nickel telluride (NiTe5) (Cmmm), external pressure of 1.5 GPa by r2SCAN+rVV10 -> lattice constant a 3.899 Å, b lattice parameter 14.47 Å, c lattice constant 5.916 Å, mass density 6.930 g/cm^3, average distance from each atom to its closest neighbor 2.780 Å, average Ni-site bond length (6 nearest neighbors) 2.715 Å
La-In compound La3In2 (Immm), (010)-plane biaxial strain: -3.6% by PBEsol -> calculated electronic band gap 0.00 eV
Ba-Au-Sn compound BaAuSn (Imm2) by rev-vdW-DF2 -> volume per atom 30.2 A^3/atom
strontium gold antimonide (SrAuSb) (P-6m2), ε_[11-20] = -1.6%, uniaxial by BEEF-vdW -> volume per atom 29.5 A^3/atom; vs lab value: unstrained SrAuSb (P63/mmc): volume 27.40 Å³/atom (diffraction)
tantalum indium sulfide (TaInS2) (P-6m2), ε_[0001] = +1.2%, uniaxial by HSEsol -> DOS within ~0.2 eV of EF 0.306 states/eV per atom, mean Fermi velocity ⟨vF⟩ 4.991 10⁵ m/s
Sr-Ca-Zn compound SrCa2Zn (P4mm) by PBEsol -> E_form -0.08 eV per atom
Mn-Fe-Co compound MnFe2Co3 (P4/mmm), (110)-plane biaxial strain: +2.4% by MEAM (force field) (remark: without LO-TO splitting) -> highest optical phonon frequency at Γ 284 cm⁻¹
copper zinc indium selenide (Cu2ZnIn2Se5) (Cm) by PBEsol -> shear modulus (VRH average) 23.61 GPa, Young's modulus (Voigt–Reuss–Hill average) 62.98 GPa, highest Γ-point phonon frequency of the simulation cell 229.6 cm⁻¹, νH 0.334, polycrystalline longitudinal sound velocity 4.067 km/s, transverse sound velocity vt of the polycrystalline aggregate 2.033 km/s
HfTaNbIr (F-43m) by PET-OMAD-S (machine-learned potential) -> B0 197 GPa
Cu2Ga2Ge (P-3m1) by HSE06 -> DOS within ~0.2 eV of EF 0.280 states/eV per atom
Ca2NbO4 (I4/mmm) by r2SCAN+rVV10 -> E_form -3.05 eV per atom
L12 Fe3Ga (Pm-3m), sheared by +4.5% between the [001] and [110] axes by r2SCAN+rVV10 -> calculated electronic band gap 0.00 eV
zinc-blende BeS (F-43m), +2% biaxial (111) strain at constant perpendicular cell length by PBEsol -> E_strained − E_unstrained 7.857 meV/atom, ⟨σ∥⟩ (tension positive) 4.591 GPa
zinc-blende ZnS (F-43m), (110)-plane biaxial strain: -1% by r2SCAN -> calculated electronic band gap 2.73 eV; vs lab value: unstrained ZnS (sphalerite, F-43m): band gap 3.6 eV (at Γ)
scandium gallium phosphide (Sc2GaP) (Cmcm), (001)-plane biaxial strain: -1% by PBEsol -> DOS within ~0.2 eV of EF 0.442 states/eV per atom, E_strained − E_unstrained 1.926 meV/atom, ⟨σ∥⟩ (tension positive) -1.732 GPa
Mg2SnSiAs4 (I-4) by SevenNet-l3i5 (machine-learned potential) -> E_form -0.32 eV per atom
yttrium iron zinc carbide (Y2FeZnC) (P4/mmm), ε_[110] = +2.4%, uniaxial by HSE06 -> calculated electronic band gap 0.00 eV
Mo-Cu compound MoCu2 (I4/mmm) by HSE06 -> calculated electronic band gap 0.00 eV
Ti-Nb-Ni compound TiNbNi (I4mm) by AM05 -> ρλ perpendicular to the c-axis 9.728 10⁻¹⁶ Ω m², product of resistivity and electron mean free path along the c direction 9.764 10⁻¹⁶ Ω m²
BaGeN2 (P4/nmm) by r2SCAN (remark: doubtful) -> E_form -0.38 eV per atom
Ni5AsTe2 (I4/mmm) by HSE06 (remark: doubtful: it includes the strain energy of another functional's geometry) -> E_form -0.24 eV per atom
Ba3SrTaNbS9 (P3m1) by r2SCAN -> directional harmonic mean hole mass ⟨1/mh*⟩⁻¹ 0.794 m0
CuGeF6 (P-1), -1.5% biaxial (001) strain at constant perpendicular cell length by SevenNet-0 (machine-learned potential) -> softest optical mode frequency at q = 0 (negative if unstable) 87.77 cm⁻¹
LaLuAg2Cu2Zn6 (Imm2), (010)-plane biaxial strain: -1.6% by HSEsol -> volume per atom 16.8 A^3/atom
magnesium platinum zinc germanide (Mg3PtZn3Ge2) (P-62m) by PET-OMAD-S (machine-learned potential) (remark: without LO-TO splitting) -> highest optical phonon frequency at Γ 233 cm⁻¹
vanadium cobalt germanide (VCoGe) (F-43m) by r2SCAN -> volume per atom 13.6 A^3/atom
Ga5PAsSb3 (Imm2) by r2SCAN -> mass density 5.291 g/cm^3, average distance from each atom to its closest neighbor 2.541 Å, lattice constant a 4.181 Å, b lattice parameter 4.182 Å, c lattice constant 29.43 Å, average Ga-site bond length (4 nearest neighbors) 2.559 Å
Sr-Pt-Pd compound Sr4PtPd (C2/m), constrained to the Ba4PtPd lattice by PBEsol -> softest optical mode frequency at q = 0 (negative if unstable) 41.28 cm⁻¹
Ag4Hg2Si2Te5Se3 (P1) by MACE-MPA-0 (machine-learned potential) -> E_form -0.19 eV per atom
Au-Cu compound Au3Cu5 (Cmmm) by LDA -> DOS within ~0.2 eV of EF 0.280 states/eV per atom
Ga3Al2AsBi4 (Imm2), constrained to the Ga3Al2AsSb4 lattice by LDA -> DOS within ~0.2 eV of EF 0.052 states/eV per atom
FeIn2 (Fmmm) by PBEsol+DMFT (remark: not the ground state) -> calculated electronic band gap 0.00 eV